Ti₃Se₄Te₂ (P-6m2, no. 187), same cell size and shape as Mo₃Se₄Te₂ by mTASK -> density of states within about 0.2 eV of the Fermi level 0.478 states/eV per atom
beta-acetonitrile (C₂H₃N), under an applied pressure of 1 GPa by r2SCAN+D3(BJ) -> mean electron effective mass 1.09 m_e
Au8AgIn2 (C2/m) by GGA-PBEsol -> density 16.31 g/cm³, mean distance to the nearest neighbour 2.850 Å, lattice constant a 15.07 Å, lattice constant b 4.086 Å, lattice constant c 6.640 Å, β of the conventional cell 107.7 °
Hf₂Ca₃S₇ (I4/mmm, no. 139) by HSE -> calculated band gap 1.03 eV
Al₃GaP₃As (R3m, no. 160) by HSE -> density 3.136 g/cm³, mean distance to the nearest neighbour 2.385 Å, lattice constant a 7.814 Å, lattice constant c 9.568 Å, mean distance from the As site to its 4 nearest neighbours 2.432 Å
TlAu₆La₂ (P-3m1, no. 164) by PET-MAD-S 1.6 (machine-learned potential) -> lowest optical phonon at the zone centre (negative if imaginary) 27.14 cm⁻¹
Mg₂SiO₄ (magnesium orthosilicate) (P-3m1, no. 164) by HSE -> mean electron effective mass 0.41 m_e
C₃H₈ClNO₄ (P2₁/c, no. 14), under an applied pressure of 1 GPa by r2SCAN+D3(BJ)-ATM -> mean electron effective mass 1.25 m_e
Hg₄MgS₂Se₃ (R3m, no. 160) by DFT-LDA (remark: doubtful: it includes the strain energy of another functional's geometry) -> formation energy -0.49 eV/atom
V₂ZnMg₃O₈ (R-3m, no. 166), uniaxially strained by +2.4% along [0001], zero transverse strain by r²SCAN -> calculated band gap 0.00 eV
CoCrCaC₂ (I-4m2, no. 119), parallel spins by HSE -> density of states within about 0.4 eV of the Fermi level 0.155 states/eV per atom, spin polarisation near the Fermi level 20.90 %
Mo₂W₂P₅As₃ (Cm, no. 8), under an applied pressure of 6 GPa by r²SCAN -> volume 15.1 Å³/atom
PbRe₃ (P4mm, no. 99) by GGA-PBEsol -> density of states within about 0.4 eV of the Fermi level 0.801 states/eV per atom
GaBN₂ (P3m1, no. 156), ε_biax = -1% in the (0001) plane by GGA-PBEsol -> lowest optical phonon at the zone centre (negative if imaginary) 261.4 cm⁻¹, mean electronic relative permittivity 5.465, long-wavelength refractive index (mean over directions) 2.338, birefringence (extraordinary less ordinary index) 0.111
3R-Lu₂CCl₂ by r2SCAN+D3(BJ) (remark: doubtful) -> hole mass (harmonic mean over directions) 0.981 m_e
TiCo2CuAl2 (Amm2) by PBEsol+DMFT -> largest lasting moment of a d shell in the paramagnet 0.185 μB, largest instantaneous moment of a d shell 1.608 μB, mass enhancement of the quasiparticles 1.288
tetragonal scheelite lutetium niobate, ε_biax = +2.4% in the (001) plane, all other strains zero by HSE -> mean electron effective mass 2.09 m_e
ScZr2NbC4 (P2/m) by PBEsol+DMFT -> calculated band gap 0.00 eV
Co₈Nb (I4/mmm, no. 139) by r²SCAN -> net magnetic moment 1.34 μB/atom
SnMnNa₂Se₄ (I-4, no. 82), -2.4% strain applied along the [001] axis by PBEsol+DMFT -> calculated band gap 1.53 eV
HgCd₃SeS₃ (Imm2, no. 44) by MACE-MPA-0 (machine-learned potential) -> volume 27.4 Å³/atom
IrNi3Cu2 (P-3m1) by r²SCAN -> transverse speed of sound in a polycrystal 2.662 km/s, elastic Debye temperature 392.5 K
InB3N3P (Amm2), at 6 GPa by SevenNet-0 (machine-learned potential) -> volume 12.8 Å³/atom
Sn₄TeS₇ (R3m, no. 160) by r2SCAN+rVV10 -> volume 23.7 Å³/atom
Ru₂V₃ (P4/mmm, no. 123), ε_biax = -1% in the (110) plane by r²SCAN -> calculated band gap 0.00 eV
BiScO₄ (Cmmm, no. 65) by r²SCAN -> mean electron effective mass 0.26 m_e
CO₂ (carbon dioxide) (Cmce, no. 64), under an applied pressure of 1 GPa by r2SCAN+rVV10 -> volume 12.6 Å³/atom; vs experimental value: CO2 (Pa-3) at ambient pressure: volume = 14.82 Å³/atom (150 K, diffraction)
ZrMnLiS₄ (Imma, no. 74) by r²SCAN -> density 3.319 g/cm³, mean distance to the nearest neighbour 2.425 Å, lattice constant a 7.391 Å, lattice constant b 7.527 Å, lattice constant c 10.12 Å, mean distance from the Li site to its 4 nearest neighbours 2.403 Å
PtSn₂VS₈ (P2/m, no. 10), -2.4% strain applied along the [100] axis by rev-vdW-DF2 -> longest distance from Sn to its first shell of neighbours 2.564 Å, mean transverse strain 0.921 %
PdNiLa₄N₄ (Cmmm, no. 65), ε_biax = +2.4% in the (001) plane by r²SCAN -> energy relative to the unstrained cell 13.86 meV/atom, mean in-plane stress, positive in tension 5.187 GPa
TaCs₂Br₆ (Fm-3m, no. 225) by SCAN -> calculated band gap 0.00 eV
GaBi₃S₃Te₃ (Pm, no. 6), ε_biax = +1.2% in the (001) plane by HSE -> calculated smallest direct gap 1.206 eV, median energy of the optical transitions 3.504 eV